First-principles data

When Cl2ILa (P2_1/m) is calculated with MACE-MPA-0 (machine-learned potential), the θD from the mean sound velocity is 192.4 K.

When BrClI2Ti (Cmmm) (1 + 1 superlattice) is calculated with PET-OMat-S+D3(BJ) (machine-learned potential), the mean atomic volume is 30 Å^3/atom.

We ran r2SCAN meta-GGA on ordered Zr2Te0.25Se0.5S0.25 (P2/m) (2 + 2 superlattice) and found that its mass per unit volume is 6.524 g/cc, its ⟨dNN⟩ is 2.769 Å, its a-axis lattice constant is 6.102 Å, its b lattice parameter is 3.521 Å, its c-axis length is 24.81 Å and its lattice angle β of the conventional cell is 90.00 degrees.

We ran PET-OMat-S (machine-learned potential) on ScInTeSe (Pc) (2 + 2 superlattice) and found that its enthalpy of formation is -1.0 eV per atom.

We ran r²SCAN-L on ordered ReAl0.5Ga0.5Si (P4mm) (1 + 1 superlattice) and found that its mean atomic volume is 14 Å^3/atom.

We ran RPA@r²SCAN on Ru2VZn (P4/mmm) and found that its enthalpy of formation is -0.3 eV per atom.

When sodium metatantalate (R3c) is calculated with r2SCAN meta-GGA, the calculated energy band gap is 3.4 eV. Experiment gives NaTaO3 (orthorhombic perovskite, Pnma) a band gap of 4.0 eV.

When BaSrAg4Al2 (C2/m) (2 + 2 superlattice) is calculated with r2SCAN meta-GGA, the mean Ba–neighbor distance (19 nearest neighbors) is 3.831 Å and the mean Sr–neighbor distance (19 nearest neighbors) is 3.787 Å.

When ordered TaTeSe1.5S1.5 (Pm) (1 + 1 superlattice) is calculated with PET-MAD-S 1.6 (machine-learned potential), the mean atomic volume is 24 Å^3/atom.

When AgAuC4Rb2 (Pmmm) (1 + 1 superlattice) is calculated with DFT (PBEsol), the me* is 0.34 m_0.

When V2Ru4ZnSi (P4/mmm) (1 + 1 superlattice) is calculated with DFT (PBEsol) (remark: doubtful: two programs disagree under PBEsol), the n at 589 nm is 5.836 and the extinction coefficient κ (λ = 589 nm) is 4.459.

When IrPtW2 (Pmm2) (1 + 1 superlattice) is calculated with r²SCAN-L (remark: doubtful: it includes the strain energy of another functional's geometry), the enthalpy of formation is -0.2 eV per atom.

We ran r2SCAN meta-GGA on CaGeN (P4/nmm) and found that its enthalpy of formation is -0.8 eV per atom.

We ran r2SCAN meta-GGA on CPSn2Ti4 (P-6m2) (2 + 2 superlattice) and found that its mean atomic volume is 16 Å^3/atom.

We ran r2SCAN meta-GGA on AlRe2V2W (Imm2) (1 + 1 superlattice) and found that its mean V–neighbor distance (6 nearest neighbors) is 2.485 Å.

When InBiTeSe (R-3m) (2 + 2 superlattice) is calculated with HSE06 hybrid DFT, the mean atomic volume is 31 Å^3/atom.

When aluminium nitride is calculated with DFT (PBEsol), the calculated energy band gap is 4.1 eV. When it is measured, the band gap is 6.28 eV.

When tin antimonide (Pmma) (3 + 3 superlattice) is calculated with PET-OMAD-S (machine-learned potential), the mean atomic volume is 28 Å^3/atom. Experimentally, SnSb (Fm-3m) has a volume of 28.79 Å³/atom (diffraction).

When Co3Cu (Imm2) is calculated with MACE-MPA-0 (machine-learned potential), the incompressibility is 179 GPa.

When Sc3TiNiPt (P4/mmm) (1 + 1 superlattice) is calculated with MACE-MPA-0 (machine-learned potential), the stiffness matrix element C44 is 48.31 GPa, the νH is 0.336, the longitudinal sound velocity vl (polycrystalline) is 4.667 km/s, the aggregate shear-wave velocity VS is 2.320 km/s and the θD from the mean sound velocity is 295.6 K.

When ordered Cs0.5K0.5AuCl4 (C2) (1 + 1 superlattice) is calculated with HSE06 hybrid DFT, the enthalpy of formation is -1.0 eV per atom.

When a sheet of S2SnZn (two layers, turned 180°, S over a hollow) is calculated with r²SCAN+rVV10, the D(E) averaged from about 0.2 eV below to about 0.2 eV above EF is 0.263 states/eV per atom and the bilayer binding energy is 0.353 J m-2.

We ran HSE06 hybrid DFT on FeMoV6 (Pm-3) and found that its enthalpy of formation is 0.2 eV per atom.

When Mg4ZnHgAs4 (P3m1) (1 + 1 superlattice) is calculated with r2SCAN meta-GGA, the mean atomic volume is 21 Å^3/atom.

When TiRhCu2Ni2 (P-4m2) (2 + 2 superlattice) is calculated with r²SCAN+rVV10, the enthalpy of formation is -0.2 eV per atom.

When AlCoNiTa (P3m1) (3 + 3 superlattice) is calculated with PBEsol+DMFT, the calculated energy band gap is 0.0 eV.

When F4MnO2Ta (P4/mmm) (1 + 1 superlattice) is calculated with PBEsol+DMFT, the largest long-lived d-shell local moment in the paramagnetic state is 3.920 Bohr magnetons and the maximum short-time (τ = 0) d-shell moment is 3.992 Bohr magnetons.

We ran DFT (PBEsol) on MoRhRuW (P4/mmm) (2 + 2 superlattice) and found that its D(E) averaged from about 0.4 eV below to about 0.4 eV above EF is 0.795 states/eV per atom.

When AgCu2Pt (P2/m) (1 + 1 superlattice) is calculated with PET-OMat-S (machine-learned potential), the mean atomic volume is 14 Å^3/atom.

When ordered CoVSe1.5S1.5 (Pm) (1 + 1 superlattice) is calculated with optPBE-vdW, the mean atomic volume is 17 Å^3/atom.

We ran HSE06 hybrid DFT on YTiGe (P4/nmm) and found that its D(E) averaged from about 0.4 eV below to about 0.4 eV above EF is 0.693 states/eV per atom.

When Nb4FeCu (P4/nbm) (1 + 1 superlattice) is calculated with SevenNet-l3i5 (machine-learned potential), the isotropic shear modulus μ (Hill approximation) is 35.26 GPa, the Young's modulus (Voigt–Reuss–Hill average) is 99.11 GPa, the νH is 0.405, the longitudinal sound velocity vl (polycrystalline) is 5.128 km/s, the aggregate shear-wave velocity VS is 2.047 km/s and the θD from the mean sound velocity is 273.1 K.